Simulation summary

[r2SCAN] Na6Ge2O7 (#113): mean atomic volume = 14 A^3/atom
[r²SCAN+U] silver titanium fluoride (AgTiF6) (#5): mean atomic volume = 14 A^3/atom; vs experiment: AgTiF6 (P-1): volume 14.10 Å³/atom (diffraction)
[r2SCAN] Al4SiC4 (P63mc): mean atomic volume = 11 A^3/atom; vs experiment: volume 11.20 Å³/atom (298 K, diffraction)
[LAK] potassium strontium phosphide (K2SrP6) (#187): mean atomic volume = 27 A^3/atom
[r2SCAN] Mg3Ag2 (P4132): mean atomic volume = 19 A^3/atom
[r²SCAN+rVV10] ThAsN (#139), no spin: mean atomic volume = 21 A^3/atom
[HSE06] NaBO2 (#167): mean atomic volume = 11 A^3/atom; vs experiment: volume 11.08 Å³/atom (diffraction)
[r²SCAN+rVV10] weissbergite (TlSbS2): mean atomic volume = 27 A^3/atom; vs experiment: volume 26.66 Å³/atom (diffraction)
[r2SCAN] Sc2TiRh4Be intermetallic (#123), no spin: mean atomic volume = 15 A^3/atom
[r2SCAN] rubidium sodium platinum arsenide (RbNaPtAs2) (#67): mean atomic volume = 33 A^3/atom
[r²SCAN+U] Mn2SiO4 (#74): mean atomic volume = 11 A^3/atom; vs experiment: Mn2SiO4 (Pnma): volume 11.62 Å³/atom (diffraction)
[HSE06] ytterbium hafnium oxide (YbHfO3) (#62): mean atomic volume = 13 A^3/atom
[r²SCAN+U] molybdenum oxide (Mo3O8) (#65): mean atomic volume = 13 A^3/atom
[r2SCAN] ThCoIn (Pnma), no spin: mean atomic volume = 21 A^3/atom
[r2SCAN] YCd2 intermetallic (#65): mean atomic volume = 24 A^3/atom; vs experiment: YCd2 (P-3m1): volume 24.09 Å³/atom (diffraction)
[r²SCAN+rVV10] PdSeS (Pc): mean atomic volume = 21 A^3/atom